Q: What does revPBE give for double perovskite Ba2NiMoO6 (remark: not the ground state)?
A: The largest local spin magnetic moment μ_spin is 1.622 μ_B.
When it is measured, the ordered moment is 2.04 μB (for Ni, by neutron diffraction, on a powder).

Q: What does r2SCAN meta-GGA give for Na2CoSi2O6 (space group Fdd2, orthorhombic)?
A: The largest local spin magnetic moment μ_spin is 2.650 μ_B.

Q: What does DFT (PBEsol) give for CrNiF4 (space group Cmmm, orthorhombic) (remark: not the ground state; doubtful)?
A: The largest local spin magnetic moment μ_spin is 2.768 μ_B.

Task: estimate the r2SCAN meta-GGA result for TlNiHfF7 (space group Cmcm, orthorhombic).
Answer: largest local spin magnetic moment μ_spin 1.790 μ_B

Q: What does PBE+U give for NaTlMnO4 (space group Cmcm, orthorhombic)?
A: The largest local spin magnetic moment μ_spin is 2.910 μ_B.

Task: estimate the PBE+U result for HgCoV3O10 (space group C2/m).
Answer: largest local spin magnetic moment μ_spin 3.010 μ_B

Q: What does r2SCAN meta-GGA give for RbNiPbO4 (space group Pnma)?
A: The largest local spin magnetic moment μ_spin is 1.800 μ_B.

Q: What does r2SCAN meta-GGA give for HoAgS2 (space group I41/amd, tetragonal) (lattice parameters set to HoAgSe2 values)?
A: The largest local spin magnetic moment μ_spin is 3.884 μ_B.

Task: estimate the HSE06 hybrid DFT result for PbMnCl6 (space group Pmma, orthorhombic) (lattice parameters set to PbTiCl6 values).
Answer: largest local spin magnetic moment μ_spin 4.018 μ_B

Task: estimate the r2SCAN meta-GGA result for Ba3Sr2Cr5O14 (space group P-3m1, trigonal).
Answer: largest local spin magnetic moment μ_spin 2.740 μ_B

Q: What does PBE+U give for Sr4VFe8O17 (space group C2, monoclinic)?
A: The largest local spin magnetic moment μ_spin is 4.290 μ_B.

Task: estimate the DFT (PBEsol) result for SbFeSe3 (space group R3, rhombohedral) (-0.8% strain applied along the [11-20] axis).
Answer: largest local spin magnetic moment μ_spin 2.651 μ_B, total energy per atom referenced to zero strain 0.217 meV/atom and uniaxial stress (tension positive) -0.374 GPa

Q: What does PBE+U give for BaEuPbP2 (space group Cmc21, orthorhombic)?
A: The largest local spin magnetic moment μ_spin is 6.730 μ_B.

Task: estimate the WC result for VCuI2F (space group C2/m, monoclinic) (at 3 GPa) (remark: doubtful: differences from other cells or methods may come from unequal k-meshes, smearings or other settings).
Answer: largest local spin magnetic moment μ_spin 2.466 μ_B

Q: What does DFT (PBE) give for V4CP2 (space group P-62m, hexagonal)?
A: The largest local spin magnetic moment μ_spin is 0.000 μ_B.

Q: What does r2SCAN meta-GGA give for BaEu3O4 (space group Pm-3m)?
A: The largest local spin magnetic moment μ_spin is 6.708 μ_B.

Q: What does PBE+U give for Ni2MoO6 (space group P42/mnm)?
A: The largest local spin magnetic moment μ_spin is 1.470 μ_B.

Task: estimate the PBE+U result for LiMn3O6 (space group Cm).
Answer: largest local spin magnetic moment μ_spin 3.840 μ_B

Q: What does r2SCAN+rVV10 give for cubic cobalt hexafluorozirconate ((110) plane strained biaxially by +2%)?
A: The largest local spin magnetic moment μ_spin is 2.622 μ_B.

Task: estimate the PBE+U result for Na4CrAuO5 (space group Cmcm, orthorhombic).
Answer: largest local spin magnetic moment μ_spin 2.890 μ_B

Q: What does PBEsol+U give for cubic perovskite potassium nickel trifluoride (+1.2% strain applied along the [110] axis)?
A: The largest local spin magnetic moment μ_spin is 1.803 μ_B.
Experiment gives unstrained KNiF3 (perovskite, Pm-3m) an ordered moment of 1.9 μB (for Ni, neutron diffraction).

Task: estimate the DFT (PBEsol) result for Sc2CoSiN4 (space group P-6m2, hexagonal) (remark: doubtful).
Answer: largest local spin magnetic moment μ_spin 1.084 μ_B

Q: What does r2SCAN meta-GGA give for chromium(III) selenide (space group R-3, rhombohedral)?
A: The largest local spin magnetic moment μ_spin is 2.643 μ_B.
As measured, Cr2Se3 (R-3) has an ordered moment of 2.6 μB (for Cr, 6.5 K, quoted from the magnetic structure study of Adachi et al.).

Q: What does DFT (PBEsol) give for Na3Cr3GeO8 (space group P2/m, monoclinic)?
A: The largest local spin magnetic moment μ_spin is 2.725 μ_B.

Q: What does r2SCAN meta-GGA give for CsNaNiO2 (space group C2/m, monoclinic)?
A: The largest local spin magnetic moment μ_spin is 1.380 μ_B.

Task: estimate the r2SCAN meta-GGA result for K4CrPtF12 (space group R-3m, rhombohedral).
Answer: largest local spin magnetic moment μ_spin 1.650 μ_B

Q: What does DFT (PBE) give for LiMnAs (space group P4/nmm, tetragonal) (+1% (001) biaxial strain, out-of-plane dimension fixed)?
A: The largest local spin magnetic moment μ_spin is 3.978 μ_B.
As measured, LiMnAs (P4/nmm) has an ordered moment of 3.72 μB (for Mn, at 1.6 K, by neutron diffraction, on a powder).

Q: What does PBE+U give for MnS (space group R-3m) (-3.6% biaxial strain in the (0001) plane)?
A: The largest local spin magnetic moment μ_spin is 4.458 μ_B.
Experimentally, unstrained MnS (α, Fm-3m) has an ordered moment of 5 μB (for Mn, 4.2 K).

Task: estimate the HSEsol result for a two-dimensional crystal of copper(II) chloride (+0.5% in-plane biaxial strain).
Answer: largest local spin magnetic moment μ_spin 0.603 μ_B

Q: What does r2SCAN meta-GGA give for CsKNiF4 (space group P4/mmm)?
A: The largest local spin magnetic moment μ_spin is 1.740 μ_B.

Q: What does SCAN give for CrFeO3 (space group R3c, rhombohedral)?
A: The largest local spin magnetic moment μ_spin is 3.949 μ_B.

Task: estimate the PBE+U result for GeCr2O4 (space group I212121).
Answer: largest local spin magnetic moment μ_spin 3.730 μ_B